Calculated properties

We ran HSE06+D3 on C4F6 (R-3m) and found that its unit-cell parameter a is 7.751 Å, its unit cell dimension c is 8.023 Å, its mass per unit volume is 1.934 g/cm3, its nearest-neighbor distance averaged over all atoms is 1.312 Å, its d_min(C–first shell) is 1.192 Å and its distance from carbon to the furthest atom in its first coordination sphere is 1.459 Å. When InGa7Te2Se6 (P3m1) (under 4 GPa) is calculated with r2SCAN+D3(BJ), the cell volume per atom is 24 Å³ per atom. When HfSn2S4Se2 (P-3m1) is calculated with DFT (LDA), the 50th-percentile optical transition energy is 4.219 eV. We ran PET-OMat-S (machine-learned potential) on VAu4 (C2/m) ((001)-plane biaxial strain: -2.4%) and found that its elastic strain energy is 8.870 meV per atom and its average in-plane stress (tensile positive) is -3.350 GPa. We ran DFT-PBEsol on Zn3PrBi2 (P-3m1) ((0001)-plane biaxial strain: +1.2%) and found that its strain perpendicular to the (0001) plane is -0.826 %. We ran DFT-PBEsol on Zr3Zn4Si2 (P-62m) and found that its electronic DOS in a window of about ±0.2 eV centered on the Fermi energy is 0.690 states/eV per atom, its VRH shear modulus G is 48.68 GPa, its modulus of elasticity (Hill average) is 129.8 GPa, its c11 is 158.5 GPa, its c12 is 104.5 GPa and its c13 is 116.2 GPa. When NbSn (I4/mmm) is calculated with PBEsol+DMFT, the largest paramagnetic-state d-shell local moment at long times is 0.116 μB, the maximum instantaneous local moment of a d shell is 1.729 μB and the m*/m_band is 1.121. When CdBe3Se2Te2 (R3m) is calculated with MACE-MPA-0 (machine-learned potential), the VRH shear modulus G is 28.71 GPa, the modulus of elasticity (Hill average) is 74.45 GPa, the c11 is 103.8 GPa, the c12 is 40.52 GPa, the c13 is 34.48 GPa and the c33 is 123.0 GPa. We ran MACE-MPA-0 (machine-learned potential) on MgLu2B6 (P6_3/mmc) and found that its polycrystalline shear wave velocity is 4.463 km/s and its θD from the mean sound velocity is 665.8 K. When MnRuRhGe (F-43m) ((001)-plane biaxial strain: -3%) is calculated with PBEsol+DMFT, the calculated Eg is 0.0 eV. We ran DFT-r2SCAN on GaAl5As4Sb2 (P3m1) (sheared by +5.4% between the [0001] and [1-100] axes) and found that its calculated minimum direct band gap is 0.195 eV. We ran MACE-MPA-0 (machine-learned potential) on Ti3Co3NiPtAl2 (Cm) ([010] axis strained uniaxially by -1.2%) and found that its cell volume per atom is 13 Å³ per atom. We ran DFT (LDA) on Sc4FeCo3 (P4/mmm) (remark: doubtful) and found that its electronic DOS in a window of about ±0.2 eV centered on the Fermi energy is 0.673 states/eV per atom. We ran DFT-r2SCAN on Al2Se3S2 (Cm) ([010] axis strained uniaxially by -1%) and found that its cell volume per atom is 24 Å³ per atom. We ran WC on Ba2PbS3 (P-3m1) (remark: without LO-TO splitting) and found that its highest Γ-point phonon frequency is 238 cm⁻¹. When TiWN2 (P3m1) (+1.6% axial strain along [1-100] at fixed cross-section) is calculated with DFT-PBEsol, the nearest-neighbor distance averaged over all atoms is 1.950 Å, the d_min(W–first shell) is 1.940 Å and the distance from tungsten to the furthest atom in its first coordination sphere is 2.094 Å. When RbAg3I6 (Cmmm) is calculated with DFT-r2SCAN, the unit-cell parameter a is 10.46 Å, the unit-cell parameter b is 15.56 Å, the unit cell dimension c is 4.661 Å, the mass per unit volume is 5.121 g/cm3, the nearest-neighbor distance averaged over all atoms is 2.882 Å and the d_min(Ag–first shell) is 2.770 Å. When BaMgIn3 (I-4m2) (+1.5% uniaxial strain along [100], other dimensions held) is calculated with SevenNet-0 (machine-learned potential), the elastic strain energy is 1.064 meV per atom and the uniaxial stress (tension positive) is 0.700 GPa. We ran DFT-r2SCAN on Pu4SeS3 (Pm-3m) ((001)-plane biaxial strain: +1.6%) and found that its electronic DOS in a window of about ±0.2 eV centered on the Fermi energy is 1.794 states/eV per atom, its spin polarization ratio near the Fermi energy is 85.42 %, its largest single-site spin moment (m_max) is 5.483 μB, its elastic strain energy is -45.03 meV per atom and its average in-plane stress (tensile positive) is 2.356 GPa. We ran DFT-r2SCAN on post-perovskite manganese metagermanate (remark: not the ground state) and found that its cell volume per atom is 10 Å³ per atom. In experiments on MnGeO3 (Pbca), the volume is 12.20 Å³/atom (diffraction). We ran DFT-r2SCAN on Ag4Hg2SiGeSe4Te4 (C2) and found that its directional harmonic mean hole mass ⟨1/mh*⟩⁻¹ is 0.151 m0. When C10H10AgN2S8 (P-1) is calculated with HSE06+D3(BJ) (remark: doubtful: the result may owe much to the strain of another method's geometry), the calculated Eg is 0.0 eV. We ran DFT-PBEsol on ferrous sulfide (FeS) (P-6m2) (remark: not the ground state) and found that its unit-cell parameter a is 3.154 Å, its unit cell dimension c is 2.954 Å, its mass per unit volume is 5.735 g/cm3, its nearest-neighbor distance averaged over all atoms is 2.345 Å, its d_min(Fe–first shell) is 2.345 Å and its distance from iron to the furthest atom in its first coordination sphere is 2.345 Å. In experiments on FeS (troilite, P-62c), the density is 4.7 g/cm³ (specific gravity of mineral). We ran AM05 on B4P3As (I-42m) (remark: doubtful: it includes the strain energy of another functional's geometry) and found that its E_f is -0.3 eV atom⁻¹.